## Ga$_{3}$ZnBa (I$\bar{4}$m2)
DFT (PBEsol) results
volume: 21.3 Å3/atom

## V$_{2}$WTaC$_{4}$ (P2/m)
OFR2 results
volume: 9.9 Å3/atom

## α-Al$_{4}$SiC$_{4}$, +2.25% uniaxial strain parallel to [11$\bar{2}$0]
AM05 results
calculated lowest direct bandgap: 1.623 eV
observed: unstrained Al4SiC4 (hexagonal wurtzite-type Al4SiC4, P63mc): smallest direct gap = 3.2 eV (phase modulated spectroscopic ellipsometry)

## 2H-SnS2 (P-3m1)
r2SCAN+D3(BJ) results
calculated energy band gap: 1.75 eV
observed: band gap = 2.22 eV (CdI2 type, single crystal, 300 K, indirect, allowed transitions, optical absorption)

## CoFeCrSi (F$\bar{4}$3m)
r2SCAN meta-GGA results
remark: doubtful
magnetic moment: 0.75 Bohr magnetons per atom
observed: CoFeCrSi (alloy, Fm-3m): saturation moment per atom = 0.705 μB (saturation magnetization)

## TiSiO$_{4}$ (I$\bar{4}$)
DFT (PBEsol) results
frequency of the lowest Γ-point optical mode (negative values denote imaginary frequencies): 25.38 1/cm
ε$_{∞}$ (isotropic average): 2.598
long-wavelength refractive index n$_{∞}$ averaged over polarisation directions: 1.612
optical anisotropy Δn (n$_{e}$ − n$_{o}$): 0.000

## NiCo$_{3}$Rh$_{2}$ (C2/m), +1% uniaxial strain parallel to [001]
HSE12s results
DOS within ~0.2 eV of E$_{F}$: 0.280 states/eV per atom
spin polarization ratio near the Fermi energy: -3.04 %
maximum local spin moment: 2.552 μ_B
E(ε) − E(0): 0.244 meV/atom
applied uniaxial stress (σ > 0 for tension): 0.711 GPa

## AgLaN (P4/nmm)
HSE06 hybrid DFT results
elastic modulus C$_{33}$: 139.2 GPa
elastic modulus C$_{44}$: 46.43 GPa
Poisson's ratio (Voigt–Reuss–Hill average): 0.256
v$_{L}$ (polycrystal): 4.532 km/s
transverse sound velocity v$_{t}$ of the polycrystalline aggregate: 2.595 km/s
Debye temperature from elastic wave velocities: 322.9 K

## NaLiHgF6 (P312)
DFT-LDA results
frequency of the lowest Γ-point optical mode (negative values denote imaginary frequencies): 69.72 1/cm

## ordered K2.5Rb0.5Au2Br0.5Cl0.5 (Imm2)
PBEsol+D3 results
volume: 27.0 Å3/atom

## Al$_{4}$Ga$_{3}$InLa$_{2}$ (Amm2)
vdW-DF3-opt2 results
DOS within ~0.2 eV of E$_{F}$: 0.512 states/eV per atom

## K2CdSiSe4 (I-42m)
HSE06 hybrid DFT results
calculated energy band gap: 3.33 eV

## Co$_{2}$W (Fd$\bar{3}$m), constrained to the TaCo$_{2}$ lattice
PBEsol+DMFT results
maximum dynamically screened moment of a d shell in the paramagnetic state: 0.387 μ_B
max. instantaneous d moment: 1.538 μ_B
m*/m$_{band}$: 1.485

## CdZnTe$_{2}$ (P3m1)
optB86b-vdW results
calculated energy band gap: 0.00 eV

## InPtPdTi (F$\bar{4}$3m)
r2SCAN meta-GGA results
ΔH$_{f}$: -0.72 eV per atom

## Rh$_{2}$IrTi (P4/mmm)
DFT (PBEsol) results
calculated energy band gap: 0.00 eV

## V$_{2}$Se (P4/nmm)
PBEsol+DMFT results
maximum dynamically screened moment of a d shell in the paramagnetic state: 0.274 μ_B
max. instantaneous d moment: 1.903 μ_B
m*/m$_{band}$: 1.299

## Al$_{2}$GaP$_{3}$ (P3m1), at 1 GPa
r2SCAN meta-GGA results
volume: 20.2 Å3/atom

## BaNaBO$_{3}$ (C2/m)
r2SCAN meta-GGA results
frequency of the lowest Γ-point optical mode (negative values denote imaginary frequencies): 82.55 1/cm
ε$_{∞}$ (isotropic average): 2.960
long-wavelength refractive index n$_{∞}$ averaged over polarisation directions: 1.720

## ScRh2Pt (P4/mmm)
DFT (PBEsol) results
volume: 14.8 Å3/atom

## Zn$_{2}$Si$_{2}$PAs$_{3}$ (C2)
DFT (PBEsol) results
remark: doubtful
static dielectric constant ε$_{0}$: 14.0

## La$_{3}$NOSeS (Cm)
r2SCAN+D3(BJ)-ATM results
calculated energy band gap: 2.26 eV

## Al$_{4}$GaSb$_{5}$ (I$\bar{4}$m2)
TASK results
electron band mass: 0.21 mₑ

## Ag$_{2}$GeS$_{3}$ (Cc), +0.5% biaxial strain parallel to (010)
DFT (PBEsol) results
remark: without LO-TO splitting
ω$_{max}$(Γ): 398 1/cm